Computed values

The neutral Nb vacancy (next to 7 Mn, 6 Nb and 1 Ru) in orthorhombic Nb6Mn5Ru (space group No. 71) (simulation box of 24 atoms) was studied in r2SCAN (remark: doubtful: the average over energy may be far from the value at the Fermi level itself, and can even change the other way), where its density of states within about 0.4 eV of the Fermi energy equals 0.650 states/eV per atom.

Within HSE12, hexagonal Ta2Ni3Ge (space group No. 194) is found to have a theoretical energy band gap of 0.0 eV.

Within MACE-MPA-0 (machine-learned potential), TaRh2Ni (space group I4/mmm) is found to have an elastic tensor component C44 of 122.1 GPa, a ν_VRH of 0.316, a vL (polycrystal) of 5.198 km/s, an aggregate shear-wave velocity VS of 2.698 km/s and a θD from elastic constants of 371.2 K.

trigonal Cd4Zn4S5Te3 (space group No. 156) was studied in LDA, where its theoretical gap between the highest occupied and lowest unoccupied levels equals 0.000 eV.

The neutral Si vacancy in trigonal Mg6La2Si3 (space group No. 157) (simulation box of 66 atoms) was studied in SG4, where its density of states within about 0.4 eV of the Fermi energy equals 0.294 states/eV per atom.

Within LDA, a Sc dopant on a Ti site in cubic TiMoMn4 (space group No. 216) (1 out of 4) is found to have a density of states within about 0.4 eV of the Fermi energy of 1.467 states/eV per atom.

Within rVV10, a 2D sheet of rhombohedral AlSiTe (space group No. 166) (thickness 1 layer) is found to have an ionisation energy of 5.1 eV.

Within r2SCAN+rVV10, an Ir dopant on a Si site in ringwoodite (Mg2SiO4) (1 out of 4) is found to have a substitution energy of 10.1 eV.

Within PET-OMAD-S (machine-learned potential), the neutral Mo vacancy (site 1 of 5) in trigonal WMo5N3 (space group No. 156) (36-atom cell, chemical potentials of the pure elements) is found to have a defect formation enthalpy ΔHf of 2.8 eV.

Within HSE06, TaMoN2 (space group P2) is found to have a V/N of 10 Å3/atom.

An In dopant on a W site in wolframite-type MgWO4 (1 out of 4) was studied in r2SCAN-L (remark: doubtful: it includes the strain energy of another functional's geometry), where its substitution energy equals 8.6 eV.

The neutral Cl vacancy in a sheet of CaO4Cl2 (simulation box of 28 atoms) was studied in HISS (remark: doubtful), where its ionisation energy equals 5.9 eV.

Within optB86b-vdW+SOC, a rhombohedral Co3Al4(10-11) slab (space group No. 166) (3.4 Å thick film) is found to have a work function of 4.3 eV.

Within HSE06, the (010) surface of Ca2CdSb2 (space group Cmc21) (8.6 Å film) is found to have a surface energy σ of 0.6 J m⁻².

KNa2Pb2Cl8 (space group P-1) was studied in PET-MAD-S 1.6 (machine-learned potential), where its aggregate shear-wave velocity VS equals 1.343 km/s and its θD from elastic constants equals 141.8 K.

The (100) surface of InGaSSe (space group Pmn21) (7.7 Å film) was studied in PBEsol, where its surface energy σ equals 0.4 J m⁻².

Within PBEsol, tetragonal Ag10Zn2AsP (space group No. 139) is found to have a bulk elastic modulus of 99 GPa.

SrAu2AgAl2 (space group P-3m1) was studied in HSE06 (remark: doubtful: it includes the strain energy of another functional's geometry), where its ΔHf equals -0.5 eV/atom.

a cubic PdPS(0 0 1) slab (space group No. 198) (14.5 Å thick film) was studied in LDA (remark: doubtful: it includes the strain energy of another functional's geometry), where its surface energy σ equals 0.7 J m⁻².

In the lab, bulk Sn2S3 (Pnma) shows a band gap of 1.15 eV (powder, optical measurement). A 2D sheet of monoclinic Sn2S3 (space group No. 11) (layer count 2) was studied in HSE06, where its theoretical energy band gap equals 1.5 eV.

A Cd dopant on an In site (site 3 of 3) in orthorhombic In3N2P (space group No. 36) (1 out of 12) was studied in OFR2 (remark: doubtful: it includes the strain energy of another functional's geometry), where its substitution energy equals 1.1 eV.

a cubic Ba6Sr2Pd(1 1 1) slab (space group No. 225) (14.4 Å thick film) was studied in optB88-vdW, where its work function equals 2.5 eV.

Within HSE06, a Zn dopant on an Al site in rhombohedral Sc4InAl2N7 (space group No. 166) (x_Zn = 25%) (remark: doubtful: the moment doesn't fit the electron count, so bands are partly filled on this k-mesh) is found to have a theoretical width of the largest electronic gap close to EF of 0.831 eV, a theoretical gap between the highest occupied and lowest unoccupied levels of 0.000 eV, a net spin magnetization integrated over the cell of 0.625 μB and a maximum local spin moment of 0.545 μB.

Within MVS, a Fe dopant on a Cu site in monoclinic Mg5CuO6 (space group No. 12) (1 out of 4) is found to have a net spin magnetization integrated over the cell of 7 μB and a maximum local spin moment of 4.065 μB.